Computed values

| formula | space group | case | experiment | theory | V/N [A^3/atom] |
|---|---|---|---|---|---|
| Cu8Ga | I4/mmm, no. 139 | - | - | r2SCAN | 11.8 |
| zirconium nitride iodide | R-3m, no. 166 | - | - | r²SCAN+rVV10 | 21.1 |
| Ba4Cd3Sn | R-3m, no. 166 | - | - | r2SCAN | 38.3 |
| Ca3LaCr2Ti2O12 | Pm, no. 6 | - | - | r²SCAN+U | 11.2 |
| Cs2SiO2S | C2/m, no. 12 | - | - | r²SCAN+rVV10 | 25.8 |
| Sb8Te3 | R-3m | - | - | rev-vdW-DF2 | 31.9 |
| B2 TiRu | Pm-3m | - | volume = 14.42 Å³/atom (diffraction) | r2SCAN | 14.5 |
| TiTaAlC | P-3m1, no. 164 | - | - | r2SCAN | 14.1 |
| β-tungsten monoboride | Cmcm, no. 63 | - | WB (I41/amd): volume = 10.27 Å³/atom (diffraction) | r2SCAN | 10.3 |
| magnesium metaborate | C2/c, no. 15 | - | - | r²SCANh | 7.8 |
| Cd2Ge2As3P | C2, no. 5 | - | - | r²SCAN+rVV10 | 24.2 |
| Ca2AuSi2 | Immm, no. 71 | - | - | r2SCAN | 21.4 |
| YNiSi3 | Cmmm | no spin | YNiSi3 (Amm2): volume = 16.59 Å³/atom (diffraction) | r2SCAN | 16.2 |
| hexagonal lithium iodide | - | - | LiI (Fm-3m): volume = 27.00 Å³/atom (diffraction) | r2SCAN | 33.0 |
| Cd2Ga2Se5 | P21 | - | - | r²SCAN+rVV10 | 25.7 |
| Fe2TcGa | I4/mmm | - | - | r2SCAN | 12.9 |